Simulation summary

| Formula | Space group | Case | Method | Remark | Result | expt. |
|---|---|---|---|---|---|---|
| CeSeH | P6_3/mmc | - | PBEsol | - | length of lattice vector a 3.956 angstrom; c 7.749 angstrom; volumetric mass density 6.961 g/cm3; average nearest-neighbor distance ⟨d_NN⟩ 2.521 angstrom | a = 4.064 Å |
| InAgI4 | I-4 | - | PBEsol | - | min. optical phonon freq. at Γ (imag. as negative) 25.98 cm-1; average high-frequency dielectric constant 4.804; directionally averaged long-wavelength refractive index 2.192 | - |
| cubic BaF2 | - | biaxially strained by +1.6% in the (110) plane, cell otherwise fixed | PET-OMat-S (machine-learned potential) | - | min. optical phonon freq. at Γ (imag. as negative) 153.6 cm-1 | - |
| WCaSe4 | I4_1/a | - | TASK | - | hole conductivity effective mass (directional harmonic mean) 0.896 m₀ | - |
| TiNb2Ru | F-43m | at 9 GPa | r2SCAN | - | atomic volume 15.5 Å^3/atom | - |
| TeSe3O8 | Ama2 | under uniaxial strain of -3% in the [010] direction | r²SCAN+D3(BJ) | - | atomic volume 14.8 Å^3/atom | - |
| Ni5Mo | P-62m | - | HSE06 | - | atomic volume 11.1 Å^3/atom | - |
| KHS | P2_1/m | - | PBEsol | - | atomic volume 22.3 Å^3/atom | - |
| SnCu5 | C2/m | - | PBEsol | without LO-TO splitting | highest phonon wavenumber at q = 0 (without LO–TO splitting) 236 cm-1 | - |
| Al2Cu3La | P6/mmm | - | PBEsol | doubtful | N(E) within ~0.2 eV of E_F 0.445 states/eV per atom | - |
| NaGeCl3 | R3c | +0.75% biaxial strain parallel to (0001) | PBEsol | - | ΔE vs. the undeformed cell 0.177 meV/atom; ⟨σ_∥⟩ (tension positive) 0.138 GPa | - |
| Ag2Zr | I4/mmm | using the YAg2 cell parameters | PET-OMAD-S (machine-learned potential) | without LO-TO splitting | highest phonon wavenumber at q = 0 (without LO–TO splitting) 158 cm-1 | - |
| AlCuMg2 | Amm2 | - | PBEsol | - | E_form -0.04 eV/atom | - |
| ZnCd2HgSe4 | Cm | - | r2SCAN | - | mean separation ⟨d⟩ between mercury and its 4 closest neighbors 2.661 angstrom; mean separation ⟨d⟩ between zinc and its 4 closest neighbors 2.498 angstrom | - |
| InGa4AlN6 | P3m1 | - | B3LYP | - | theoretical electronic band gap 2.67 eV | - |
| Ti6BP2 | P-62m | - | rev-vdW-DF2 | - | atomic volume 13.9 Å^3/atom | - |
| SnK2H6 | P-3m1 | - | LDA | - | electron band mass 0.36 m₀ | - |
| AgTi4SiN2 | P-6m2 | - | HSE06 | - | min. optical phonon freq. at Γ (imag. as negative) 85.90 cm-1 | - |
| Pb7S2Se2Te3 | R-3m | - | r²SCAN+rVV10 | - | theoretical electronic band gap 0.77 eV | - |
| Li6S2Se | I4/mmm | +1.5% biaxial strain parallel to (001) | r2SCAN | - | length of lattice vector a 4.152 angstrom; c 17.28 angstrom; volumetric mass density 2.059 g/cm3; average nearest-neighbor distance ⟨d_NN⟩ 2.514 angstrom; shortest center-to-vertex distance in the S coordination polyhedron 2.506 angstrom; first-shell S bond distance (max.) 2.510 angstrom | - |
| CaSr5Ge2O2 | I4/mmm | - | r2SCAN | - | atomic volume 24.9 Å^3/atom | - |
| Mg2Mn3STe4 | R3m | - | AK13 | not the ground state | net magnetization 1.50 Bohr magnetons per atom | - |
| Ag5ScSr | I-4m2 | - | r2SCAN | - | min. optical phonon freq. at Γ (imag. as negative) 53.00 cm-1 | - |
| MoNiGe2 | P4mm | on the lattice of MoNiCu2 | PBEsol | doubtful: the average over energy may be far from the value at the Fermi level itself, and can even change the other way | N(E) within ~0.2 eV of E_F 0.541 states/eV per atom | - |
| MgHgZnSSe2 | Cc | - | LDA | doubtful: it includes the strain energy of another functional's geometry | E_form -0.74 eV/atom | - |
| Ga2InN2As | Imm2 | biaxially strained by +1.5% in the (001) plane, cell otherwise fixed | PBEsol | without LO-TO splitting | highest phonon wavenumber at q = 0 (without LO–TO splitting) 504 cm-1 | - |
| LiHfRhGe | F-43m | - | MS1 | doubtful | hole conductivity effective mass (directional harmonic mean) 0.827 m₀ | - |
| spinel In2CdO4 | - | +1.2% biaxial strain parallel to (111) | DD-RSH-CAM | - | theoretical electronic band gap 3.56 eV | - |
| PbSi6C | P3m1 | - | GFN1-xTB (tight binding) | - | N(E) within ~0.2 eV of E_F 0.322 states/eV per atom | - |
| RhVTi2 | P4/mmm | - | r2SCAN | - | E_form -0.48 eV/atom | - |
| K3Cu3Sb2 | R-3m | - | PBEsol | - | B_0 23 GPa | - |
| Cd2ZnC3N6 | C2/m | at a pressure of 16 GPa | rev-vdW-DF2 | - | atomic volume 10.7 Å^3/atom | - |